DFT results

Ag2SO3 (P21/c, No. 14) by DFT-PBEsol → theoretical E_gap 2.15 eV; vs experimental value: optical gap 3.31 eV (powder, UV-vis diffuse reflectance)
Sn3AsTe2(110) (I4/mmm, No. 139), 12.1 Å slab by DFT-PBEsol → theoretical E_gap 0.00 eV
Co2BaN2, (101) surface slab, ~8 Å thick, indexed on the ordered crystal's axes, outermost Co replaced by Cu by PBEsol+DMFT → theoretical E_gap 0.00 eV
VNbB2 (I41md, No. 109) by DFT-HSE06 → theoretical E_gap 0.00 eV
Ni2Ti(10-10) (P63/mmc, No. 194), 8.1 Å slab by HSE03 → theoretical E_gap 0.00 eV
Y2SrBaO5 (Cm, No. 8) by DFT-HSE06 → theoretical E_gap 4.66 eV
InAgS2(100) (Pmn21, No. 31), 10.3 Å slab by r2SCAN+D4 → theoretical E_gap 1.15 eV; vs experimental value: bulk InAgS2 (I-42d): band gap 1.87 eV (300 K)
Ga4Pd2RhBa(11-20) (R-3m, No. 166), 6.4 Å slab by DFT-HSE06 → theoretical E_gap 0.00 eV
ZnMgCd2Te4 (Amm2, No. 38) by DFT-HSE06 → theoretical E_gap 1.87 eV
PdRh4Ta5(101) (P4/mmm, No. 123), 8.4 Å slab by HSE03 → theoretical E_gap 0.00 eV
RbCsSb2S4(100) (C2, No. 5), 19.7 Å slab by HSEsol → theoretical E_gap 2.51 eV
GaCuSTe(010) (Cc, No. 9), 12.0 Å slab by BEEF-vdW → theoretical E_gap 1.21 eV
IrLa2Ca, (11-20) surface slab, ~8 Å thick, indexed on the ordered crystal's axes, outermost Ca replaced by Sr by DFT-PBEsol → theoretical E_gap 0.00 eV
ThSb, (110) surface slab, approximately 11 Å thick by HISS → theoretical E_gap 0.00 eV
Ir3HfSc2(110) (P4/mmm, No. 123), 8.8 Å slab by DFT-PBEsol → theoretical E_gap 0.00 eV
GaCo2Ge2(0001) (P-3m1, No. 164), 9.4 Å slab by r2SCAN+rVV10 → theoretical E_gap 0.00 eV